According to DFT (r2SCAN), Cu1 In2 Na2 [R-3m] has a G-modulus of 18 GPa and a tensile modulus of 45 GPa.

According to DFT (r2SCAN), Cr1 Ge1 O4 [I4₁md] has a G-modulus of 138 GPa and a tensile modulus of 352 GPa.

At the DFT (r2SCAN) level, Nb2 O8 Zn1 Zr1 [P2/c] shows a ρ of 5.61 g/cm3, an energy relative to competing phases of 12 meV/atom and a cohesive energy Ec of 6.45 eV atom⁻¹.

According to DFT (r2SCAN), Br2 Na4 O1 [I4/mmm] has a r2SCAN high-frequency relative permittivity of 2.81.

At the DFT (r2SCAN) level, Y4Sb2O [I4/mmm] shows a calculated E_gap of 0.00 eV.

According to r2SCANh, Ag1 Ir1 O8 S2 [C2/m] has an average volume per atom of 12.5 Å^3/atom.

At the r2SCAN+rVV10 level, La2TeI2 [R-3m] shows a magnetic moment of 0.00 μB/atom.

At the DFT (r2SCAN) level, fluorite-type CuAl₂ [Fm-3m] shows an incompressibility of 108 GPa. Experimentally, CuAl2 (I4/mcm) has a bulk modulus of 117 GPa (powder, equation of state fit).

According to r2SCAN+rVV10, the (1 0 0) facet of Cd3 S1 Te2 [Imm2] (against: TiO2) has a VBM depth below vacuum (semi-local functional) of 5.62 eV and a semi-local DFT electron affinity (EA) of 4.63 eV.

According to DD-r2SCANH with spin-orbit coupling, Ge1 O3 Sr1 [P-1] has a bandgap difference (lowest direct − fundamental, DD-r2SCANH) of 0.00 eV.

At the DFT (r2SCAN) level, a neutral O vacancy in Mg1 O4 Sn1 Zn1 [Imma] shows a total magnetic moment change ΔM upon vacancy formation of 0.00 μ_B.

At the DFT (r2SCAN) level, Ge1 Sn1 Tb1 [Cmcm] shows an incompressibility of 72 GPa.